Simulation summary

Crystal & Space group & measured & Method & Remark & Result \\
\hline
Bi25Cl27O24 & Pm & - & r2SCAN+rVV10 & - & formation energy -1.48 eV per atom \\
CaNi2Si4 & I4/mmm & - & r²SCAN & - & theoretical band gap 0.00 eV \\
NaLiAl2Se4 & I-4 & - & HSEsol & - & net magnetic moment 0.00 μB per atom \\
InP3 & R-3m & - & r²SCAN & - & density 4.23 g/cm³; cohesive energy 3.28 eV/atom; states at Fermi level 0.10 per eV per atom \\
Cr2Se4V & P2/m & - & r²SCAN & - & density 5.69 g/cm³; energy above competing phases 35 meV/atom; cohesive energy 3.99 eV/atom; states at Fermi level 0.32 per eV per atom \\
AgCa2P3Zn2 & P63/mmc & - & HSE06 & - & theoretical least direct gap 0.31 eV \\
BNb2Rh6 & P4/mmm & - & r²SCAN & - & formation energy -0.53 eV per atom \\
LuMn5Sb6 & R-3 & - & r²SCAN & - & net magnetic moment 1.63 μB per atom \\
ClF3Sn & P4/nmm & - & HSE06 & - & theoretical least direct gap 3.95 eV \\
CoPt2RhSn4 & P2/m & - & r²SCAN & - & net magnetic moment 0.00 μB per atom \\
Fe2O4V & Pmma & Fe2O4V (cubic inverse spinel, Fd-3m): saturation moment per atom 0.1043 μB (powder, 77 K, magnetometry) & r²SCAN & the magnetic order is undecided & largest atomic moment 3.59 μB; magnetisation 0.00 T; size of the spin polarisation at Fermi level 0.0 %; lead of parallel spins over the best other order -181 meV per magnetic atom \\
TlLu6Sc5O18 & P21/c & - & r²SCAN & - & net magnetic moment 0.00 μB per atom \\